GGA-PBEsol run on Hf2ZrTi2N5 (space group Imm2), +2% biaxial strain in the (001) plane finished: volume per atom = 11.0 Å³ per atom
PET-OMat-S (machine-learned potential) run on SiO2 (space group P6422, no. 181) finished: volume per atom = 14.0 Å³ per atom [experiment: volume 13.23 Å³/atom (diffraction)]
r²SCAN run on ScHg2SbO6 (space group Fm-3m), on the lattice of ScCd2SbO6 (remark: doubtful) finished: DOS near E_F (about ±0.2 eV) = 0.139 states/eV per atom
GGA-PBEsol run on MgCu2O3 (space group Cmc21) finished: enthalpy of formation = -1.16 eV/atom